Computed values

Sr2ZrTaO6 in Fm-3m, #225, -1.5% uniaxial strain along [110], other dimensions held; r2SCAN+SOC; electronic density of states near the Fermi level (within about 0.2 eV) 0.193 states/eV per atom
Ti2MnRh2CoAl2 in P-4m2, #115; PBEsol+SOC; electronic density of states near the Fermi level (within about 0.2 eV) 0.334 states/eV per atom
Sr5CaLi4 in P4/mmm, on the lattice of Sr5CaMg4; PBEsol; electronic density of states near the Fermi level (within about 0.2 eV) 1.031 states/eV per atom
L21 TiCo2Al, +1% uniaxial strain along [001]; r²SCAN; electronic density of states near the Fermi level (within about 0.2 eV) 0.295 states/eV per atom; ⟨vF⟩ 4.322 10⁵ m/s; spin polarisation near the Fermi level 98.79 %; max. atomic spin moment ms 0.822 μB; energy difference ΔE with respect to the unstrained lattice 0.835 meV atom⁻¹; tension-positive uniaxial stress 2.272 GPa [experiment: unstrained TiCo2Al (Fm-3m): ordered moment 0.35 μB (for Co)]